Simulation summary

CsAu(IO3)4 (C2) / PBEsol / calculated band-gap energy: 2.28 eV [measured: band gap 2.6 eV]
chalcopyrite copper gallium telluride / HSE06 / average volume per atom: 27.6 Å3/atom
Ta3N5 (Cmcm) / r²SCAN+rVV10 / B: 264 GPa / shear modulus μ: 109 GPa / modulus of elasticity in tension: 286 GPa
Na2CuAg3 (P6_3/mmc, no. 194) / r2SCAN / average volume per atom: 19.3 Å3/atom